DFT results

According to LDA, GaB3N2P2 (space group P-6m2) has a mean atomic volume of 13.2 Å³/atom.
At the PBEsol level, MgSiO3 ilmenite (-2% uniaxial strain along [0001]) shows a mean atomic volume of 8.7 Å³/atom. Experimentally, unstrained MgSiO3 (R-3) has a volume of 8.75 Å³/atom (diffraction).
According to SCAN, B2 RuTi has a mean atomic volume of 14.3 Å³/atom. In the lab, it shows a volume of 14.42 Å³/atom (diffraction).
At the PBEsol level, As3 Ga1 In2 (space group I-4m2, No. 119) (-1.2% biaxial strain in the (001) plane) shows a mean atomic volume of 26.0 Å³/atom.
According to PBEsol, O4 Ti1 Zr1 (space group R-3m, No. 166) has a mean atomic volume of 10.0 Å³/atom.
At the PBEsol level, Ge1 O4 Si1 (space group Cc, No. 9) shows a mean atomic volume of 15.1 Å³/atom.
At the PBEsol level, Hf1 O4 Ti1 (space group P4/mmm, No. 123) shows a mean atomic volume of 9.9 Å³/atom.
At the PBEsol level, B20 RuSi shows a mean atomic volume of 12.9 Å³/atom.
At the MACE-MPA-0 (machine-learned potential) level, Eu1 Gd2 O3 (space group Imm2, No. 44) (+4.5% uniaxial strain along [100]) shows a mean atomic volume of 20.1 Å³/atom.
At the PBE level, GeNbO4 (space group R-3m) shows a mean atomic volume of 10.3 Å³/atom.
At the PET-MAD-S 1.6 (machine-learned potential) level, Pb2Si3CGe4 (space group R3m) shows a mean atomic volume of 22.8 Å³/atom.
According to LDA, BC8 Si has a mean atomic volume of 17.9 Å³/atom. Experiment gives it a volume of 18.26 Å³/atom (diffraction).
At the PBEsol level, Al6 As6 Ga1 Sb1 (space group Cm, No. 8) shows a mean atomic volume of 23.7 Å³/atom.
According to Tersoff (force field), Ge1 Si3 (space group P3m1, No. 156) (+1.5% biaxial strain in the (0001) plane) has a mean atomic volume of 21.1 Å³/atom.
According to SevenNet-l3i5 (machine-learned potential), Cd3 Mg1 O8 Sn2 (space group Pm, No. 6) (-1% biaxial strain in the (100) plane) has a mean atomic volume of 12.6 Å³/atom.
At the PET-OMat-S (machine-learned potential) level, As3 B2 Ga1 (space group Imm2, No. 44) (+0.5% biaxial strain in the (001) plane) shows a mean atomic volume of 16.9 Å³/atom.
According to GFN1-xTB (tight binding), WMoS2Se2 (space group Pm) (+3% biaxial strain in the (001) plane) (remark: doubtful: it relaxed to a cell whose proportions differ from the given one's by over 8%) has a mean atomic volume of 18.9 Å³/atom.
At the PET-OMat-S (machine-learned potential) level, Nb1 P2 Ta1 (space group P3m1, No. 156) shows a mean atomic volume of 19.3 Å³/atom.
At the vdW-DF-cx level, Ge1 Pb2 Sn1 (space group P-4m2, No. 115) shows a mean atomic volume of 35.9 Å³/atom.
At the PBE level, Li3 Pb1 (space group Fm-3m, No. 225) shows a mean atomic volume of 18.7 Å³/atom. In the lab, Li3 Pb1 (Fm-3m) shows a volume of 18.69 Å³/atom (diffraction).
At the PET-OMat-S (machine-learned potential) level, C1 Co3 Fe3 Ga2 (space group P4mm, No. 99) (at 6 GPa) shows a mean atomic volume of 10.8 Å³/atom.
At the PBEsol level, spinel CoCr2O4 shows a mean atomic volume of 10.2 Å³/atom. As measured, it has a volume of 10.34 Å³/atom (diffraction).
According to PET-MAD-S 1.6 (machine-learned potential), chalcopyrite AgAlSe2 (space group I-42d) (+1.5% biaxial strain in the (110) plane) has a mean atomic volume of 25.0 Å³/atom. As measured, unstrained AgAlSe2 (I-42d) has a volume of 23.83 Å³/atom (diffraction).
At the SevenNet-l3i5 (machine-learned potential) level, PbSbO3 (space group Pm-3m) shows a mean atomic volume of 14.9 Å³/atom.